Computed values

compound & symmetry & system & functional & result & measured \\
\hline
Sc6Si & Cmcm, No. 63 & spin-restricted & r2SCAN meta-GGA & density 3.14 g/cm³; cohesive energy 4.36 eV/atom; states at Fermi level 1.01 per eV per atom & - \\
BiCdNa3O & Cmcm, No. 63 & (130) surface plane & r2SCAN+rVV10 & ionization energy 2.56 eV & - \\
InAg3GeO5 & P-1, No. 2 & - & r2SCAN meta-GGA & volume 13.6 Å³/atom & - \\
Ti2TaC & Cmmm & - & r2SCAN meta-GGA & net moment 0.00 μB/atom & - \\
CdScCeH7 & C2/m, No. 12 & - & r2SCAN meta-GGA & volume 10.0 Å³/atom & - \\
GaGdO2 & P21, No. 4 & - & r2SCAN meta-GGA & volume 15.1 Å³/atom & - \\
Nb7B2 & Pmmn, No. 59 & - & r2SCAN meta-GGA & energy of formation -0.37 eV/atom & - \\
normal spinel magnesium aluminate & - & (110) surface plane & r2SCAN meta-GGA & surface energy 2.06 J/m2 & MgAl2O4 (spinel, Fd-3m): mean surface energy = 1.8 J/m² (surface enthalpy, derived indirectly, oxide melt solution calorimetry) \\
PbMgK2 & Cmcm, No. 63 & (311) surface plane & r2SCAN meta-GGA & work function 2.67 eV & - \\
α-cristobalite silica & P41212, No. 92 & - & r2SCAN meta-GGA & energy of formation -3.02 eV/atom & formation enthalpy = -909.5 kJ/mol, or -3.142 eV/atom (α-cristobalite, 298 K) \\
ZnHfErSi2 & Pmmn, No. 59 & - & r2SCAN meta-GGA & volume 17.8 Å³/atom & - \\
Pd3CoSe4 & P42/m, No. 84 & double counting: fixed, bands: pbesol, kelvin: 600 & PBEsol+DMFT at 600 K with a fixed double counting & magnetic ions' share of the states at the poorer edge of the gap by DMFT, taken as 0 if there is no gap or a wide band sets it 0.00 % & - \\
cubic VSrO3 & - & - & r2SCAN+DMFT on the frontier bands at 600 K, paramagnetic & paramagnet's gap by DMFT on the frontier bands 0.0 eV; paramagnet's lasting local moment along one axis by DMFT on the frontier bands 0.3 μB & - \\
Fe4ThYB4 & P4/mmm, No. 123 & - & r2SCAN meta-GGA & density 7.81 g/cm³; energy above competing phases 61 meV/atom; cohesive energy 5.65 eV/atom; states at Fermi level 0.44 per eV per atom & - \\
WNi4 & I4/m & - & r2SCAN meta-GGA & shear modulus 106 GPa; Young's modulus 279 GPa & WNi4 (alloy, Fm-3m): Young's modulus = 253 GPa (film, nanoindentation) \\
Cu2V3O6 & P-1 & - & r2SCAN+U & net moment per magnetic atom with spins free to turn 0.00 μB & - \\